Calculated properties

| formula | symmetry | case | method | remark | result | measured |
|---|---|---|---|---|---|---|
| θ-Al2O3 | C2/m | +3% biaxial strain in the (001) plane | PBE | doubtful | energy relative to the unstrained structure 20.38 meV/atom | - |
| triclinic ZrTi3O8 | P1 | biaxial ε∥ = +0.5%, (001) plane | GFN1-xTB (tight binding) | doubtful: it relaxed to a cell whose proportions differ from the given one's by over 8% | me* 2.55 mₑ | - |
| orthorhombic MnFePdNi5 | Pmm2 | - | BLYP | - | density of states within about 0.2 eV of the Fermi energy 0.748 states/eV per atom; spin polarization P close to the Fermi level -36.98 %; maximum site-projected spin moment 3.349 μB | - |
| MgMnSe2 | P-4m2 | at 0.5 GPa | PBE | - | maximum zone-centre vibrational frequency of the computational cell 283.1 cm⁻¹; maximum site-projected spin moment 4.057 μB | - |
| β-Ga2Se3 | Cc | -1.5% biaxial strain in the (100) plane | PET-MAD-S 1.6 (machine-learned potential) | - | volume per atom 24.6 Å³ per atom | unstrained Ga2Se3 (Cc): volume 24.56 Å³/atom (diffraction) |
| hexagonal LaYCo6Sn4 | P6/mmm | - | PET-OMat-S (machine-learned potential) | - | K0 116 GPa | - |
| tetragonal HfSnO4 | P-4m2 | - | GW (G0W0@PBE) | - | theoretical band gap 2.91 eV | - |
| hexagonal TaVN2 | P-6m2 | biaxial ε∥ = -1.2%, (10-10) plane | PBE | - | energy relative to the unstrained structure 7.170 meV/atom; average in-plane stress (σxx + σyy)/2 (tensile > 0) -9.669 GPa | - |
| hexagonal AlMoCo6 | P-6m2 | - | r²SCAN | doubtful | total magnetic moment per atom 0.73 μ_B/atom | - |
| orthorhombic ZrVSi2 | Pmc21 | - | PBEsol | - | density of states within about 0.2 eV of the Fermi energy 0.668 states/eV per atom | - |
| tetragonal Ge2SnTiO6 | P4mm | - | PBEsol | - | hole conductivity effective mass (directional harmonic mean) 0.735 mₑ | - |
| CdZnTe2 | R3m | - | LDA | - | theoretical density 6.022 g/cm3; ⟨dNN⟩ 2.644 Å; a-axis lattice constant 4.376 Å; cell length c 21.60 Å; ⟨d⟩ from the Cd site to its 4 NNs 2.745 Å | - |